Zr2InN MAX phase; r²SCAN+rVV10; bulk modulus: 147 GPa
Mn4Ti3Ge2O18 (C2/m); r²SCAN+U; bulk modulus: 180 GPa
PtHfO4 (platinum hafnium oxide) (P2/m, #10); DFT (r2SCAN); bulk modulus: 229 GPa
Cu2AgSi3P3S3 (P31m, #157); DFT (r2SCAN); bulk modulus: 91 GPa
Cu-Zn-Ga compound Cu3ZnGa3 (R-3m, #166); DFT (r2SCAN); bulk modulus: 106 GPa
Tm7S9 (thulium sulfide) (R-3, #148); DFT (r2SCAN); bulk modulus: 71 GPa
Ba-Sn-Bi compound Ba2SnBi2 (Immm, #71); r²SCAN+rVV10; bulk modulus: 36 GPa
Na2NiTiO4 (sodium nickel titanium oxide) (C2/c, #15); r²SCAN+U; bulk modulus: 126 GPa
LiSr2ScB4O10 (P2_1/c, #14); DFT (r2SCAN); bulk modulus: 92 GPa
ZnBe5Te6 (P3m1); DFT (r2SCAN); bulk modulus: 57 GPa
Pd4Cu2AgH3 (palladium copper silver hydride) (I4mm, #107); r²SCAN+rVV10; bulk modulus: 168 GPa
Ba3WO6 (barium tungsten oxide) (P-1, #2); r²SCAN+U; bulk modulus: 98 GPa
CaSn4Te5 (calcium tin telluride) (I4/mmm, #139); r²SCAN+rVV10; bulk modulus: 45 GPa
K2S2O6 (P321, #150); DFT (r2SCAN); bulk modulus: 15 GPa
Hf4N3 (hafnium nitride) (I-43m, #217); DFT (r2SCAN); bulk modulus: 230 GPa
AlF3 (aluminum fluoride) (Cmcm, #63); DFT (r2SCAN); bulk modulus: 50 GPa; vs lab value: AlF3 (R-3c): bulk modulus = 53.06 GPa (powder, 295 K, diamond-anvil X-ray diffraction)